Compound; Space group; Functional; Remark; Pugh's ratio B/G; Speed of sound (longitudinal) [km/s]; v_t [km/s]; Average sound velocity [km/s]; Debye temperature [K]; Minimum lattice thermal conductivity [W/(m K)]; experimental value
monoclinic praseodymium palladium silicide PrPdSi; P21/c, #14; DFT (r2SCAN); metallic, and in good metals electrons carry most of the heat; 2.35; 4.70; 2.45; 2.74; 295; 0.70; -
rhombohedral zirconium oxide Zr3O2; R-3c, #167; DFT (r2SCAN); metallic, and in good metals electrons carry most of the heat; 1.73; 6.88; 3.93; 4.37; 535; 1.4; -
C4H3KN2O2S; P2/c; r2SCAN+rVV10; -; 2.18; 4.56; 2.43; 2.72; 357; 1.0; -
Nb6WSn; Pm-3; DFT (r2SCAN); metallic, and in good metals electrons carry most of the heat; 2.29; 5.52; 2.90; 3.24; 368; 0.91; -
triclinic C4H9NaO7; P-1, #2; r2SCAN+rVV10; -; 3.09; 4.46; 2.12; 2.39; 341; 1.1; -
monoclinic La-Rh-Zn compound La3Rh2Zn4; C2/m, #12; DFT (r2SCAN); metallic, and in good metals electrons carry most of the heat; 4.50; 3.45; 1.43; 1.61; 171; 0.44; -
monoclinic manganese vanadium selenide MnVSe4; C2/m, #12; r2SCAN+rVV10; metallic, and in good metals electrons carry most of the heat; 1.85; 3.56; 1.99; 2.22; 241; 0.56; -
Er2O2S; P-3m1; DFT (r2SCAN); -; 1.79; 5.33; 3.01; 3.35; 398; 1.0; -
trigonal InNbSeS; P3m1, #156; DFT (r2SCAN); metallic, and in good metals electrons carry most of the heat; 1.97; 3.76; 2.07; 2.31; 244; 0.55; -
orthorhombic Ca-La-Pd compound CaLaPd2; Pmc21, #26; DFT (r2SCAN); metallic, and in good metals electrons carry most of the heat; 2.89; 3.73; 1.82; 2.04; 210; 0.49; -
cubic palladium telluride Pd3Te; Fm-3m, #225; DFT (r2SCAN); metallic, and in good metals electrons carry most of the heat; 7.24; 3.96; 1.35; 1.54; 179; 0.56; -
orthorhombic Zr-Cr compound ZrCr2; Cmcm, #63; DFT (r2SCAN); metallic, and in good metals electrons carry most of the heat; 1.91; 4.70; 2.61; 2.91; 339; 0.85; -
MgZr2Ir2; Immm; DFT (r2SCAN); metallic, and in good metals electrons carry most of the heat; 3.67; 4.51; 2.02; 2.28; 256; 0.68; -
cubic Mg-Mn-Rh compound MgMnRh2; Fm-3m, #225; DFT (r2SCAN); metallic, and in good metals electrons carry most of the heat; 1.93; 5.56; 3.08; 3.43; 422; 1.1; -
monoclinic lanthanum zinc germanide La3Zn4Ge2; C2/m, #12; DFT (r2SCAN); metallic, and in good metals electrons carry most of the heat; 1.70; 4.33; 2.49; 2.76; 288; 0.64; -
tetragonal vanadium nitride VN; I41md, #109; DFT (r2SCAN); -; 1.23; 10.8; 6.75; 7.44; 1087; 3.3; VN (B1, Fm-3m): Debye temperature 420 K (calorimetric, computed per mole of metal atoms only, low-temperature specific heat)
TiNb3Mo; Cm; DFT (r2SCAN); metallic, and in good metals electrons carry most of the heat; 4.00; 5.37; 2.33; 2.63; 303; 0.84; -
monoclinic La(SeO3)F; P21/c, #14; DFT (r2SCAN); -; 2.00; 4.21; 2.31; 2.57; 308; 0.79; -
monoclinic CoNb4C2S4; P2/m, #10; DFT (r2SCAN); metallic, and in good metals electrons carry most of the heat; 1.51; 6.43; 3.82; 4.23; 514; 1.3; -
monoclinic barium copper tin sulfide BaCu2SnS4; C2, #5; DFT (r2SCAN); -; 2.11; 3.81; 2.05; 2.29; 236; 0.53; BaCu2SnS4 (P31): Debye temperature 275.4 K (polycrystal, calorimetric, T^3 term of low-temperature heat capacity)
hexagonal WSi2; P6222, #180; DFT (r2SCAN); -; 1.43; 6.79; 4.08; 4.51; 567; 1.5; WSi2 (I4/mmm): Debye temperature 715 K
cubic Co-Pt-Al compound CoPtAl2; Fm-3m, #225; DFT (r2SCAN); metallic, and in good metals electrons carry most of the heat; 2.03; 5.59; 3.05; 3.40; 429; 1.2; -
monoclinic lanthanum manganese carbide La2MnC2; C2/m, #12; DFT (r2SCAN); metallic, and in good metals electrons carry most of the heat; 2.12; 4.43; 2.38; 2.66; 301; 0.74; -
orthorhombic Ca-Ag-Ga compound CaAgGa4; Cmcm, #63; DFT (r2SCAN); metallic, and in good metals electrons carry most of the heat; 2.19; 4.07; 2.17; 2.42; 269; 0.65; -
tetragonal strontium tin telluride SrSn3Te4; P4/mmm, #123; r2SCAN+rVV10; -; 2.09; 3.37; 1.82; 2.03; 188; 0.38; -
Ta7Ir6; R-3m; DFT (r2SCAN); metallic, and in good metals electrons carry most of the heat; 2.10; 4.97; 2.68; 2.99; 351; 0.89; -
CaMg2In3; P63/mmc; DFT (r2SCAN); metallic, and in good metals electrons carry most of the heat; 3.71; 3.38; 1.51; 1.70; 173; 0.41; -
LaMoN3; R3c; DFT (r2SCAN); -; 3.10; 5.56; 2.64; 2.97; 375; 1.1; -
monoclinic bismuth scandium sulfide Bi3ScS6; P21/m, #11; r2SCAN+rVV10; -; 3.98; 3.22; 1.40; 1.58; 163; 0.40; -
tetragonal Ba-Ca-Au-In compound BaCaAu2In; I-4m2, #119; DFT (r2SCAN); metallic, and in good metals electrons carry most of the heat; 3.17; 2.93; 1.38; 1.55; 152; 0.34; -
monoclinic W-Mo-Al compound W2MoAl8; C2/m, #12; DFT (r2SCAN); metallic, and in good metals electrons carry most of the heat; 1.34; 6.81; 4.16; 4.60; 556; 1.4; -
Mg3V2O8; Cmce; DFT (r2SCAN); -; 1.71; 7.82; 4.48; 4.98; 667; 1.9; -